[PET-OMat-S+D3(BJ) (machine-learned potential)] Se (space group C2/m), external pressure of 8 GPa (remark: doubtful): average volume per atom = 20.4 Å³ per atom; vs experimental value: Se (P21/c) at ambient pressure: volume = 28.47 Å³/atom (173 K, diffraction)
[r2SCAN] Na2MnSnSe4 (space group I-4): average volume per atom = 29.1 Å³ per atom
[PBEsol] Ti3Te4 (space group C2/m): average volume per atom = 23.0 Å³ per atom
[SevenNet-l3i5+D3(BJ) (machine-learned potential)] Cd5Mg2Se2Te5 (space group R3m): average volume per atom = 32.3 Å³ per atom
[r2SCAN] Sc2PtAl4Ge2 (space group I4/mmm): average volume per atom = 17.9 Å³ per atom
[PET-OMat-S+D3(BJ) (machine-learned potential)] MgZn7S8 (space group I-42m): average volume per atom = 19.8 Å³ per atom
[PET-OMat-S+D3(BJ) (machine-learned potential)] BiZnPTe (space group R-3m), +1% (0001) biaxial strain: average volume per atom = 25.3 Å³ per atom
[r2SCAN+D4] Sr3Bi2O4Te2 (space group R-3m): average volume per atom = 21.9 Å³ per atom
[r2SCAN] Co3Ni3Sn2 (space group R3m): average volume per atom = 13.0 Å³ per atom
[HSE06] CdHgZn2S4 (space group Fmm2): average volume per atom = 22.7 Å³ per atom
[PBEsol] Al2NbVO8 (space group Pmma), +1.2% (001) biaxial strain: average volume per atom = 11.6 Å³ per atom
[r2SCAN+SOC] pyrite-type PdSe2: average volume per atom = 20.2 Å³ per atom; vs experimental value: PdSe2 (Pbca): volume = 21.20 Å³/atom (diffraction)